Computed values

At the r2SCAN+rVV10 level, tetragonal sodium thioantimonate shows a cell volume per atom of 22.7 A^3/atom. Experiment gives it a volume of 23.39 Å³/atom (diffraction).

According to r²SCAN, Nb2OsIrSn2 [R3m] has a magnetization M of 0.00 μ_B/atom.

According to HSE, Ba2AlH7 [C2/c] has a theoretical direct band gap of 4.16 eV.

At the r2SCAN+U+rVV10 level, MnB2O4 [C2/c] shows a crystal density of 3.99 g cm⁻³ and a formation energy ΔE_cp relative to the most competing phases of 3 meV atom⁻¹.

According to r2SCAN+rVV10, MoOTe [P4/nmm] has a crystal density of 7.62 g cm⁻³, a formation energy ΔE_cp relative to the most competing phases of 372 meV atom⁻¹, an atomization energy per atom of 4.64 eV atom⁻¹ and an electronic density of states at the Fermi level N(E_F) of 0.42 per eV per atom.

At the r²SCAN level, BaFeNiAs2 [I-4m2] shows an E_form of -0.72 eV atom⁻¹.

At the GGA-PBE level, terbium phosphate [I41/amd] (remark: 4f moments left out) shows a magnetization M of 0.00 μ_B/atom.

At the r2SCAN+U level, Cu2CrF9 [C2/c] shows a magnetization M of 0.00 μ_B/atom.

At the r2SCAN+rVV10 level, PbCdSe2 [Pnma] shows a magnetization M of 0.00 μ_B/atom.

According to r2SCAN+U, RbCo2F6 [F-43m] has a magnetization M of 0.11 μ_B/atom.

At the r2SCAN+rVV10 level, K3As7 [R-3] shows a magnetization M of 0.00 μ_B/atom.

At the spin-polarised G0W0 from r2SCAN (with PBEsol+U's spin-orbit coupling added) level, CsFeO2 [Fd-3m] (start: r²SCAN) shows a r2SCAN+G0W0 band gap with SOC of 4.30 eV and a splitting between majority- and minority-spin CBMs in r²SCAN-based G0W0 with spin-orbit interaction of 0.00 eV.

According to r2SCAN+U, Ba3Mn2O5 [I213] has a cell volume per atom of 20.9 A^3/atom.

According to r²SCAN, Ta4C2N [I4/mmm] has a theoretical band gap of 0.00 eV.

According to r2SCAN linear response, MgVICl3 [P3m1] has a paramagnetic Curie temperature θ_p from linear-response theory of -228 K.

According to HSE, RbCuO [Cmcm] has a magnetization M of 0.00 μ_B/atom.

According to r²SCAN, LiNi2F5 [I41/amd] has an E_form of -2.39 eV atom⁻¹.

At the r2SCAN+rVV10 level, Sr2Sn(Se4)(OH)6·6H2O [P-1] shows a magnetization M of 0.00 μ_B/atom.

According to GGA-PBE, L12 ErPt3 has a cell volume per atom of 17.2 A^3/atom. In the lab, it shows a volume of 16.63 Å³/atom (diffraction).

According to r2SCAN+U, NaBeCrF5 [C2/c] has a magnetization M of 0.00 μ_B/atom.

According to r²SCAN, α-iron oxyhydroxide has an E_form of -1.45 eV atom⁻¹. Experimentally, FeO(OH) (Pnma) has a formation enthalpy of -559.33 kJ/mol (goethite, 298.15 K).

According to r²SCAN, Y12Ni2Sn3 [I4/mmm] has a cell volume per atom of 27.8 A^3/atom.

At the r2SCAN+U+rVV10 level, Ag2TiCl6 [P42/mnm] shows a crystal density of 3.73 g cm⁻³ and a formation energy ΔE_cp relative to the most competing phases of 20 meV atom⁻¹.

At the GGA-PBE level, VMnH6 [F-43m] shows a magnetization M of 0.00 μ_B/atom.

According to r²SCAN, Ni3Ge(BO3)2(CO3)2 [R-3] has a crystal density of 4.62 g cm⁻³, a formation energy ΔE_cp relative to the most competing phases of 3 meV atom⁻¹ and an atomization energy per atom of 5.72 eV atom⁻¹.

According to PBEsol+DMFT at 600 K, spinel cobalt(II,III) oxide (double counting: following, kelvin: 600) has a relative spectral weight of the magnetic ions at the poorer edge of that gap of 0.0 %.

At the GGA-PBE level, LiYAs2 [P4/nmm] shows a cell volume per atom of 19.8 A^3/atom.

According to r2SCAN+U, tricalcium tungstate [P-31c] has a cell volume per atom of 14.2 A^3/atom. In experiments on Ca3WO6 (P21/c), the volume is 12.91 Å³/atom (diffraction).

According to r2SCAN+U, BaFe4O7 [Pm] has a cell volume per atom of 14.0 A^3/atom. As measured, BaFe4O7 (P63/m) has a volume of 13.27 Å³/atom (diffraction).

According to r2SCAN+U, CeMn3Rh4O12 [Im-3] has a theoretical band gap of 0.14 eV.

At the GGA-PBE level, CsAuTe [Pmma] shows an E_form of -0.73 eV atom⁻¹.

According to HSE, ordered Sr0.5Ca0.5Cu2S2 [P21/m] has a theoretical direct band gap of 2.01 eV.